β-silicon nitride(0001) slab [P6₃/m], 4.4 Å thin film by PW91 → ionization energy 5.89 eV
Ga₂SeS, ultrathin sheet by HSE06@PBE (remark: doubtful) → ionization energy 6.35 eV
cesium hexachlorogermanate (Cs₂GeCl₆), (111) slab, t ≈ 11 Å, outermost Cs atoms replaced with Ag by DFT-HSE06 → ionization energy 8.14 eV
CdZn4Se3Te2 [R3m], (11-20) surface, 4.2 Å film by optB88-vdW → ionization energy 5.70 eV
HfO2 [Pca21], (100) surface, 10.4 Å film by DFT-PBEsol → ionization energy 7.18 eV
RbPb₂AsBr₂(112̄0) slab [P6̄m2], 6.4 Å thin film by optB88-vdW → ionization energy 4.42 eV
GaS [R3m], sheet, 3 layers by DFT (LDA) → ionization energy 5.94 eV; vs experiment: GaS (P63/mmc): ionisation energy = 6.5 eV (ultraviolet photoemission in ultrahigh vacuum)
AuLiTe₄(010) slab [P2/c], 13.1 Å thin film by DFT-PBEsol → ionization energy 4.22 eV
GeSb₂S₂Te₂ [R3m], ultrathin sheet, number of layers: 1 by DFT-HSE06 (remark: doubtful) → ionization energy 5.88 eV
InGa₂As₃(100) slab [Imm2], 6.1 Å thin film by revPBE+D3(BJ) → ionization energy 4.82 eV
germanium diselenide (GeSe₂), ultrathin sheet by DFT (LDA) → ionization energy 4.65 eV
rhombohedral sodium niobate(112̄0) slab [R3c], 5.5 Å thin film by PBE0@PBE → ionization energy 7.33 eV
nadorite (PbSbO₂Cl), (100) surface plane, 11.4 Å thin film by DFT-HSE06 → ionization energy 6.76 eV
CuGaAsBr(112̄0) slab [R3m], 8.1 Å thin film by BLYP → ionization energy 4.99 eV
Li₃Al₂GaO₆(101̄0) slab [P31m], 13.9 Å thin film by DFT-r2SCAN → ionization energy 6.16 eV
B₂NP(112̄0) slab [R3m], 5.8 Å thin film by DFT-PBEsol → ionization energy 5.36 eV
orthorhombic BaCl2 [Pnma], (010) surface, 7.1 Å film by HSE06@PBE → ionization energy 8.40 eV
HfPtS₂Se₂ [Pm], ultrathin sheet, number of layers: 1 by optB88-vdW (remark: doubtful) → ionization energy 5.94 eV
YSc₂InN₄(100) slab [I4/mmm], 11.6 Å thin film by RPBE → ionization energy 3.35 eV
CuPt-type InAlP₂(112̄0) slab, 6.0 Å thin film by DFT-PBEsol → ionization energy 5.49 eV
rock-salt sodium chloride(110) slab [Fm3̄m], 16.1 Å thin film by MS2 → ionization energy 6.51 eV; vs experiment: NaCl (Fm-3m): ionisation energy = 8.54 eV (photoelectric threshold)
copper(I) chloride (CuCl), (110) slab, t ≈ 9 Å, outermost Cl atoms replaced with Br by DFT-HSE06 → ionization energy 6.23 eV
NiAs-type magnesium telluride(101̄0) slab, 14.5 Å thin film by DFT-r2SCAN → ionization energy 5.95 eV
CaCdCl4 [C2/m], sheet, 2 layers by PBEsol+D3(BJ) → ionization energy 8.01 eV
TiGeO₄(010) slab [Cmmm], 9.8 Å thin film by vdW-DF2 → ionization energy 7.72 eV
MnCl3 [P3212], sheet, 2 layers by DFT-HSE06 (remark: not the ground state) → ionization energy 8.04 eV
tolbachite (copper(II) chloride), ultrathin sheet, 2-layer stack by r²SCAN+D3(BJ) → ionization energy 7.09 eV
Sb₂Se₂Te [R3m], ultrathin sheet, 3-layer stack by optB88-vdW (remark: doubtful) → ionization energy 5.61 eV
Al₂PBr, ultrathin sheet by PBEsol+SOC → ionization energy 4.81 eV
tungsten dioxide (WO₂) [P6₃/mmc], ultrathin sheet, 3-layer stack by rev-vdW-DF2 → ionization energy 6.42 eV
ZrSSe [P3m1], ultrathin sheet, 2-layer stack by HSE06@PBE (remark: doubtful) → ionization energy 6.29 eV
Lu2Si3N4O3 [P-421m], (100) surface, 11.4 Å film by DFT-PBEsol → ionization energy 4.79 eV